HSE06 run on (CH4)12(CSe2) (C2) finished: calculated energy band gap = 4.12 eV
HSE06+D3 run on InCdSbTe (R3m) finished: E_f = -0.28 eV atom⁻¹
r2SCAN run on Ba2DySbO6 (Fm-3m) finished: average volume per atom = 15.0 A^3/atom; vs experiment: volume = 14.98 Å³/atom (diffraction)
HSE06 run on Be3SiPS2Cl3 (Fmm2) finished: calculated lowest direct bandgap = 4.07 eV
r2SCAN run on Ca2Ru2Al2B (calcium ruthenium aluminum boride) (P4/mmm) finished: elastic shear modulus = 54 GPa, elastic modulus (E) = 128 GPa
r2SCAN run on (100)-oriented intermetallic CuAl surface (P2_13) finished: surface formation energy = 1.07 J/m^2
r2SCANh run on Ag16Al15ReSe24S8 (P1) finished: E_f = -0.76 eV atom⁻¹
r2SCAN+rVV10 run on CuKTeO5 (P2_1/m) finished: elastic shear modulus = 25 GPa, elastic modulus (E) = 64 GPa
r2SCAN+rVV10 run on SnSi2O6 (P-1) finished: elastic shear modulus = 34 GPa, elastic modulus (E) = 90 GPa
r2SCAN+rVV10 run on Na4P2Se6 (P21/c) finished: bulk modulus B_0 = 15 GPa
r2SCANh run on Bi4Ge5O17BF (P1) finished: E_f = -1.76 eV atom⁻¹
r2SCANh run on K6FeW2O12 (potassium iron tungsten oxide) (C2/m) finished: magnetic moment = 0.00 μB per atom